| Formula | Symmetry | System | Functional | Theoretical E$_g$ [eV] | lab value |
|---|---|---|---|---|---|
| orthorhombic NbZr$_2$HfN$_4$ | Pmm2, no. 25 | - | PBEsol | 0.00 | - |
| monoclinic Al$_8$CdCaO$_{14}$ | C2, no. 5 | -0.75% uniaxial strain along [010] | HISS | 6.24 | - |
| monoclinic ZnAg$_2$GeS$_3$Se | Cm, no. 8 | - | revTPSS | 0.51 | - |
| triclinic As$_4$O$_7$ | P-1, no. 2 | - | HSE06 | 4.16 | - |
| RbTaF6 | Fm-3m | +2% uniaxial strain along [001], other dimensions held | r2SCAN | 7.26 | - |
| BaY2Ag3 | P4/mmm | - | r2SCAN+SOC | 0.00 | - |
| tetragonal MgSr$_2$BN$_3$ | P4/mmm, no. 123 | - | HSE06 | 1.31 | - |
| hexagonal CeSeH | P6$_3$/mmc, no. 194 | - | LDA | 0.00 | - |
| MgZnSeTe | R3m | -1.6% biaxial strain in the (0001) plane | HSE06 | 2.46 | - |
| cubic AlIn$_7$As$_8$ | F-43m, no. 216 | - | evGW@r2SCAN | 0.63 | - |
| orthorhombic Ta$_2$O$_5$ | Pmmn, no. 59 | +4.5% biaxial strain in the (001) plane | HSE06 | 3.47 | unstrained Ta2O5 (Amm2): band gap 4.0 eV (powder, diffuse reflectance) |
| tetragonal Ru$_2$La$_2$GeSi | P4mm, no. 99 | at 2 GPa | r2SCAN | 0.00 | - |